{"compound": "zinc-blende Sn0.5Ge0.5", "system": "at 1.5 GPa", "method": "PBE", "computed Eg [eV]": 0.00}
{"compound": "AlGa2AsSb2", "space_group": "P3m1", "system": "+1.5% equibiaxial strain in (0001), other strain components zero", "method": "r²SCAN", "E_strained − E_unstrained [meV/atom]": 5.247, "⟨σ∥⟩ (tension positive) [GPa]": 2.003}
{"compound": "Cd2AsI", "space_group": "R3m", "method": "LDA", "polycrystalline shear modulus in the Voigt-Reuss-Hill approximation [GPa]": 8.39, "E_VRH [GPa]": 23.08, "elastic tensor component C33 [GPa]": 38.22, "elastic tensor component C44 [GPa]": 3.03}
{"compound": "GeO", "system": "2D sheet", "method": "PBEsol", "ionization potential (IP) [eV]": 5.74}
{"compound": "ordered SnS0.5Se0.5", "space_group": "Amm2", "method": "LDA", "remark": "doubtful: it includes the strain energy of another functional's geometry", "formation energy per atom [eV per atom]": -0.38}
{"compound": "NbTaK2O6", "space_group": "R3m", "method": "PBE", "atomic volume [Å³/atom]": 13.2}
{"compound": "CuAl", "space_group": "P4/mmm", "method": "PET-OMat-S (machine-learned potential)", "remark": "doubtful: it relaxed to a cell whose proportions differ from the given one's by over 8%", "polycrystalline shear modulus in the Voigt-Reuss-Hill approximation [GPa]": 38.34, "E_VRH [GPa]": 103.2, "elastic tensor component C11 [GPa]": 163.3, "elastic tensor component C12 [GPa]": 99.22, "elastic tensor component C13 [GPa]": 94.42, "elastic tensor component C33 [GPa]": 119.5, "measured": "CuAl (C2/m): Young's modulus = 155 GPa"}
{"compound": "Mo2SSe3", "space_group": "P-3m1", "system": "-0.8% biaxial strain in the (0001) plane", "method": "PET-OMat-S+D3(BJ) (machine-learned potential)", "E_strained − E_unstrained [meV/atom]": 1.701, "⟨σ∥⟩ (tension positive) [GPa]": -1.810}
{"compound": "TaSi5C5Sn", "space_group": "P3", "system": "under uniaxial strain of -3% in the [11-20] direction", "method": "PBE", "computed Eg [eV]": 0.00}
{"compound": "hexagonal-diamond Ge", "space_group": "P63/mmc", "system": "+1% uniaxial strain along [11-20], other dimensions held", "method": "Tersoff (force field)", "remark": "without LO-TO splitting", "ω_max(Γ) [1/cm]": 327, "measured": "unstrained Ge (4-layer polytype, P63/mmc): highest zone-centre phonon = 299 cm⁻¹ (powder, Raman)"}
{"compound": "ordered Si0.5Sn0.5", "space_group": "Cm", "method": "LDA", "density of states within about 0.2 eV of the Fermi energy [states/eV per atom]": 0.062}
{"compound": "BeAgN", "space_group": "P2_1/c", "method": "PBEsol", "shear sound speed (polycrystalline) [km/s]": 2.512, "Debye temperature from elastic wave velocities [K]": 372.9}
{"compound": "Sr2OI2", "space_group": "Cmmm", "method": "r²SCAN", "atomic volume [Å³/atom]": 31.1, "measured": "Sr2OI2 (Ibam): volume = 31.09 Å³/atom (173 K, diffraction)"}
{"compound": "CuAl2O4", "space_group": "Fd-3m", "method": "LDA", "remark": "doubtful: it includes the strain energy of another functional's geometry", "formation energy per atom [eV per atom]": -2.73, "measured": "formation enthalpy = -1824 kJ/mol (powder, DSC of the reaction with CO)"}
{"compound": "HfTi3O8", "space_group": "Cmmm", "system": "+1.5% biaxial strain in the (010) plane", "method": "PBE", "computed smallest valence-to-conduction band gap at the same k-point [eV]": 2.078}
{"compound": "NiCo2RuSi8", "space_group": "Pmmm", "system": "sheared by +3.6% between the [010] and [100] axes", "method": "PBEsol", "mean nearest-neighbour distance [Å]": 2.306, "shortest Ni–X distance (X in the first shell) [Å]": 2.312, "maximum first-shell Ni–neighbour separation r_max [Å]": 2.356}
{"compound": "CrLaTeO6", "space_group": "P-31c", "system": "+2.25% strain along [11-20], no Poisson relaxation", "method": "PBEsol", "computed Eg [eV]": 0.99}
{"compound": "Ga2CuInO4", "space_group": "P-6m2", "system": "sheared by +1.12% between the [0001] and [11-20] axes", "method": "r²SCAN", "remark": "doubtful: the gap is so narrow that the bands may be crossed or inverted", "computed smallest valence-to-conduction band gap at the same k-point [eV]": 0.112}
{"compound": "ZnSiN2", "space_group": "R3m", "method": "PBE0@PBE", "computed Eg [eV]": 2.75}
{"compound": "ordered In0.5Ga0.5N", "space_group": "Pmn2_1", "method": "r²SCAN", "atomic volume [Å³/atom]": 13.3}
{"compound": "Al4Ni3Cu", "space_group": "P4/mmm", "method": "PBEsol", "formation energy per atom [eV per atom]": -0.58}
{"compound": "zinc-blende GaN", "space_group": "F-43m", "method": "PBEsol", "remark": "without LO-TO splitting", "ω_max(Γ) [1/cm]": 534, "measured": "highest zone-centre phonon = 552 cm⁻¹"}
{"compound": "Sr2BiTaO6", "space_group": "P4/mmm", "method": "vdW-DF2", "remark": "doubtful", "density of states within about 0.2 eV of the Fermi energy [states/eV per atom]": 0.100}
{"compound": "SnBi2S2Te2", "space_group": "I-4m2", "method": "PBE", "formation energy per atom [eV per atom]": -0.13}